Compound, Space group, System, Theory, Remark, Result, experimental value
InGa2AuP4, P-42m, -, GFN1-xTB (tight binding), -, lowest optical phonon at the zone centre (negative if imaginary) 57.34 cm⁻¹, -
L12 AlNi3, -, +2% equibiaxial strain in (001), LDA, -, magnetic moment 0.1 μB per atom, unstrained AlNi3 (Pm-3m): saturation moment per atom 0.0563 μB (magnetization measurement)
Na2Li2IrO4, C2/m, -, GGA-PBEsol, -, volume 11 Å³ per atom, -
BiBa2PO2Te3, Cm, -, MACE-MPA-0 (machine-learned potential), -, volume 31 Å³ per atom, -
C16H10HgN4O2, P-1, under 4 GPa pressure, rVV10, -, volume 9 Å³ per atom, "C16H10HgN4O2 (P-1) at ambient pressure: volume 10.44 Å³/atom (85 K, diffraction)"
HfS, P63/mmc, -, r²SCAN, -, density 10.31 g/cm³; mean distance to the nearest neighbour 2.610 Å; lattice constant a 3.332 Å; lattice constant c 7.052 Å; mean distance from the Hf site to its 6 nearest neighbours 2.610 Å, -
UO2Br, Cmcm, +0.8% [100] uniaxial strain, HSE06+D3(BJ), -, volume 20 Å³ per atom, unstrained UO2Br (Cmcm): volume 20.63 Å³/atom (diffraction)
Ag5Pt3, Cmmm, -, r²SCAN, doubtful, density of states within about 0.2 eV of the Fermi level 0.364 states/eV per atom, -
TaZr2HfSe8, P2/m, -, r²SCAN+rVV10, doubtful: it includes the strain energy of another functional's geometry, formation energy -1.4 eV per atom, -
SiO2, P6322, -2.4% [11-20] uniaxial strain, LDA, -, electron effective mass 0.57 electron masses, "SiO2 (amorphous): electron mass 0.5 m_e (film, tunnelling effective mass, thermally grown thin oxide, Fowler-Nordheim tunnelling)"
CaK2H4, I4/mmm, -, HSE06, -, formation energy -0.4 eV per atom, -
Hf2AlLiO6, Pmm2, -, GGA-PBEsol, -, electron effective mass 0.49 electron masses, -
SnCoAu2, F-43m, -, HISS, -, density of states within about 0.2 eV of the Fermi level 0.171 states/eV per atom; spin polarisation near the Fermi level -0.88 %; largest spin moment on one atom 2.009 μB, -
ZnAgKO2, C2/m, -, PBEsol+D3, doubtful: it includes the strain energy of another functional's geometry, formation energy -1.1 eV per atom, -
Ta2O5, C2/m, at 6 GPa, PET-OMAD-S (machine-learned potential), -, volume 13 Å³ per atom, Ta2O5 (Pmmm) at ambient pressure: volume 12.73 Å³/atom (diffraction)
SrPd2AsP3, Imm2, -1.6% biaxial strain in the (010) plane, LDA, -, volume 19 Å³ per atom, -
GaFe4Ti3, P4/mmm, -, GGA-PBEsol, -, elastic constant C44 80.39 GPa; Poisson's ratio (Hill average) 0.290; longitudinal speed of sound in a polycrystal 6.809 km/s; transverse speed of sound in a polycrystal 3.700 km/s; elastic Debye temperature 534.8 K, -
Ni3TiGe2, P63/mmc, -0.8% [0001] uniaxial strain, TM, -, density of states within about 0.4 eV of the Fermi level 0.703 states/eV per atom, -
C18H10Cl2, P-1, under 2 GPa pressure, HSE06+D3, -, calculated smallest direct gap 1.666 eV, -
Ru21B6Sn2, Fm-3m, -, r²SCAN, -, density 11.07 g/cm³; mean distance to the nearest neighbour 2.288 Å; lattice constant a 11.33 Å; mean distance from the Ru site to its first shell of neighbours 2.335 Å, -
B5P2AsSb2, Imm2, -, r²SCAN, -, formation energy 0.0 eV per atom, -
Sc5P4S, I4/mmm, at 6 GPa, EV93, -, calculated band gap 0.0 eV, -
CuMn3, Pmmn, -2.25% [001] uniaxial strain, MACE-MPA-0 (machine-learned potential), -, volume 12 Å³ per atom, -
C13H6F4O4S, P212121, -, rVV10, -, lattice constant a 6.151 Å; lattice constant b 7.351 Å; lattice constant c 26.28 Å; density 1.869 g/cm³; mean distance to the nearest neighbour 1.281 Å, "a = 6.252, b = 7.372, c = 26.471 Å (120 K, diffraction, on the paper's own axes)"
zinc-blende CdSe, F-43m, -, PET-MAD-S 1.6 (machine-learned potential), -, longitudinal speed of sound in a polycrystal 3.521 km/s; transverse speed of sound in a polycrystal 1.662 km/s; elastic Debye temperature 181.5 K, "CdSe (P63mc): longitudinal speed of sound 3.63 km/s, transverse speed of sound 1.59 km/s, Debye temperature 181 K"
HgCd2Se3, P3m1, -, r²SCAN+D4, -, volume 29 Å³ per atom, -
Sc2MnCuSi4, Amm2, -, PBEsol+SOC, -, "density of states within about 0.2 eV of the Fermi level 0.510 states/eV per atom; largest spin moment on one atom 1.494 μB; largest orbital moment on one atom, in size 0.022 μB", -
FeGa, Pm-3m, -, GAM, -, formation energy -0.2 eV per atom, -
MoCs3O3H3, R3, -1% [1-100] uniaxial strain, HSE06, -, volume 21 Å³ per atom, -
CoPt7, Fm-3m, -, HSE06, -, calculated band gap 0.0 eV, -
PtTiSr2O6, Fm-3m, -, HSE06, -, onset of strong absorption (10 per μm) 3.990 eV; reflectance at 589 nm 17.34 %; refractive index at 589 nm 2.427; extinction coefficient at 589 nm 0.000; refractive index at 193 nm 2.305; extinction coefficient at 193 nm 1.646, -
GaCrCo2O6, R3, -1.6% equibiaxial strain in (0001), GGA-PBEsol, -, volume 9 Å³ per atom, -